Calculated properties

ZrSb2O6F2 in P-3m1, trigonal; rVV10; formation enthalpy: -2.00 eV atom⁻¹
CaMo2O4 in I41/amd, +2.4% uniaxial strain along [100]; DFT-r2SCAN; lowest zone-center optical phonon frequency (negative if imaginary): -170.3 1/cm
cubic Rb2KGaF6; DFT-r2SCAN; formation enthalpy: -3.08 eV atom⁻¹
ordered In0.4Al0.6As0.4Sb0.6 in R3m, rhombohedral, -4.5% equibiaxial strain in (0001); GW (G0W0@r2SCAN); theoretical Eg: 1.22 eV
ScPd2Ga in P63/mmc, hexagonal; MACE-MPA-0 (machine-learned potential); mean atomic volume: 17.6 Å³/atom; vs measured: ScPd2Ga (Fm-3m): volume = 15.97 Å³/atom (diffraction)
WV2 in Fd-3m, cubic; DFT-r2SCAN; average DOS within approximately ±0.2 eV of the Fermi level: 0.505 states/eV per atom
MgInBr2Cl in P4/mmm, tetragonal, +2% strain applied along the [110] axis; revM11 (remark: doubtful: the run may have ended in a false, metastable or unconverged electronic or spin state); theoretical min. direct gap: 8.163 eV
half-Heusler ScPtBi; DFT (LDA); mean atomic volume: 21.7 Å³/atom
KAlS2 in C2/c, monoclinic; DFT-PBEsol; formation enthalpy: -1.30 eV atom⁻¹
SrIrRhS6 in P312, trigonal; HISS (remark: doubtful: it relaxed to a cell whose proportions differ from the given one's by over 8%; without LO-TO splitting); maximum zone-center phonon frequency (no LO-TO splitting): 362 1/cm
Nb2MoO8 in P1; DFT-r2SCAN (remark: without LO-TO splitting); maximum zone-center phonon frequency (no LO-TO splitting): 958 1/cm
HgZn2Te3 in Imm2, orthorhombic; Stillinger-Weber (force field) (remark: without LO-TO splitting); maximum zone-center phonon frequency (no LO-TO splitting): 271 1/cm
SrMgPdZn in R3m, rhombohedral; DFT-r2SCAN; formation enthalpy: -0.45 eV atom⁻¹
BaAg2Sn2 in I4/mmm, tetragonal, +0.75% equibiaxial strain in (100); DFT-PBEsol; average DOS within approximately ±0.2 eV of the Fermi level: 0.367 states/eV per atom; energy relative to the unstrained structure: 1.072 meV per atom; ⟨σ∥⟩ (tension positive): 0.869 GPa
FrCs4HBr4 in I4/m, tetragonal, +3% strain applied along the [100] axis; DFT-HSE06; theoretical min. direct gap: 4.048 eV; energy relative to the unstrained structure: 2.018 meV per atom; axial stress under uniaxial loading (tensile positive): 0.440 GPa
CsNO3 in Pmmn, orthorhombic; mTASK; theoretical Eg: 4.88 eV
Sr2ZnSbBi in Pmmn, orthorhombic; PET-OMAD-S+D3(BJ) (machine-learned potential); mean atomic volume: 30.0 Å³/atom
MgHfZnGa in Pmmm, +0.75% biaxial strain in the (010) plane; DFT-r2SCAN; mean atomic volume: 17.5 Å³/atom
B4PAs2Sb in R3m, rhombohedral; DFT (LDA) (remark: doubtful: it includes the strain energy of another functional's geometry); formation enthalpy: 0.05 eV atom⁻¹
Ba2AgP in R3m, rhombohedral; DFT-r2SCAN (remark: doubtful); orientationally averaged effective hole mass (harmonic average): 1.082 m_e
BaAu2P4 in Fddd, orthorhombic, -1% equibiaxial strain in (010); DFT-PBEsol; mean atomic volume: 21.8 Å³/atom; vs measured: unstrained BaAu2P4 (Fddd): volume = 22.54 Å³/atom (293 K, diffraction)
ilmenite-type CaPbO3; HISS+SOC; conduction-band effective mass: 0.40 m_e
Cu4Ni2Sn3Sb3 in R32, rhombohedral; optB86b-vdW; mean atomic volume: 18.4 Å³/atom
ordered Sc0.25In0.75N in P-43m, cubic; RPA@r2SCAN; formation enthalpy: -0.44 eV atom⁻¹